Computed values

| Crystal | Space group | System | Theory | Remark | Result | observed |
|---|---|---|---|---|---|---|
| zincblende magnesium selenide | - | - | DFT (PBEsol) | - | polycrystalline shear modulus in the Voigt-Reuss-Hill approximation 14.72 GPa; E_VRH 40.00 GPa; C11 57.73 GPa; C12 42.02 GPa; C44 22.39 GPa | - |
| SnGe3Se4 | C2/m | - | PET-OMAD-S (machine-learned potential) | without LO-TO splitting | maximum zone-center phonon frequency (no LO-TO splitting) 162 cm^-1 | - |
| LiO3Cl | Pnma | - | PBE0@PBE | - | computed direct band gap 7.389 eV | - |
| NiCo2S4 | Fd-3m | - | PET-OMat-S (machine-learned potential) | - | cell volume per atom 14.5 Å^3/atom | - |
| Ga4Te3Se | P-3m1 | P-3m1 order with 17% unlike pairs | PET-MAD-S 1.6+D3(BJ) (machine-learned potential) | - | ΔHf -0.48 eV per atom | - |
| Cu4Br3Cl | Pm-3m | - | HSE06 hybrid DFT | doubtful: the step to a band edge, which was taken from another method's bands, may not hold here | computed direct band gap 3.428 eV | - |
| TaAs2 | C2/m | +0.8% biaxial strain in the (010) plane | DFT (PBEsol) | - | longest Ta–X distance (X = first-shell neighbor) 3.356 Å; strain perpendicular to the (010) plane -0.513 % | - |
| ZrTiH2 | Pmmm | - | RPBE | without LO-TO splitting | maximum zone-center phonon frequency (no LO-TO splitting) 1320 cm^-1 | - |
| Sr3GaNbO7 | I4mm | -1% biaxial strain in the (001) plane | DFT (PBEsol) | - | strain perpendicular to the (001) plane 1.270 % | - |
| Pd2GeIn | C222 | at 7.5 GPa | DFT (PBEsol) | - | computed VBM–CBM gap 0.00 eV | - |
| CoPd | Cmmm | +2% uniaxial strain along [001], other dimensions held | MACE-MPA-0 (machine-learned potential) | - | energy relative to the unstrained structure 3.710 meV atom⁻¹; stress along the uniaxial loading direction (positive for tension) 4.333 GPa | - |
| Ni2GeSi | Pmm2 | - | DFT (PBEsol) | - | computed VBM–CBM gap 0.00 eV | - |
| Ga2Al3BN6 | P3m1 | - | DFT (PBE) | - | electron band mass 0.29 m_0 | - |
| SnSe | - | sheet, on the lattice of GeSe | DFT-LDA | - | electron affinity 3.43 eV | - |
| Hg4SSe3 | P3m1 | +2.4% biaxial strain in the (0001) plane | Stillinger-Weber (force field) | - | energy relative to the unstrained structure 8.765 meV atom⁻¹; average in-plane normal stress (+ tensile, − compressive) 2.105 GPa | - |
| Pd3Rh | Pm-3m | - | SevenNet-l3i5 (machine-learned potential) | - | cell volume per atom 15.1 Å^3/atom | - |
| Al3SbP2As2 | Fmm2 | - | DFT (PBE) | - | electronic DOS in a window of about ±0.2 eV centered on the Fermi energy 0.191 states/eV per atom | - |
| TiNbMo2 | Imm2 | - | DFT (PBE) | - | electronic DOS in a window of about ±0.2 eV centered on the Fermi energy 0.830 states/eV per atom; mean Fermi speed 4.493 10⁵ m/s | - |
| Rb2PbO3 | Cmcm | - | DFT (PBEsol) | - | electron band mass 0.42 m_0 | - |
| L10 iron platinum | - | - | PW91 | - | electronic DOS in a window of about ±0.2 eV centered on the Fermi energy 0.622 states/eV per atom; mean Fermi speed 5.292 10⁵ m/s; spin polarization near EF -35.85 %; maximum local spin moment 2.822 μ_B | ordered moment 2.8 μB (for Fe, by neutron diffraction, on a bulk sample) |
| NiFe | R-3m | - | DFT-LDA | doubtful | electronic DOS in a window of about ±0.2 eV centered on the Fermi energy 1.060 states/eV per atom; spin polarization near EF -25.53 % | - |
| TaWS2Se2 | P3m1 | -2.4% biaxial strain in the (0001) plane, other dimensions held | PBE+D3(BJ) | - | average nearest-neighbor distance 2.464 Å; minimum first-shell distance around S 2.408 Å; longest S–X distance (X = first-shell neighbor) 2.435 Å | - |
| NiPdGeSi | Pm | - | DFT (PBEsol) | - | cell parameter a 5.449 Å; b-axis lattice constant 3.452 Å; c 5.916 Å; crystal density 7.934 g cm⁻³; average nearest-neighbor distance 2.370 Å; angle between the a and c axes of the conventional cell 90.28 ° | - |
| SnHf3Se8 | P-4 | - | DFT-LDA | doubtful: it relaxed to a cell whose proportions differ from the given one's by over 8% | cell volume per atom 27.9 Å^3/atom | - |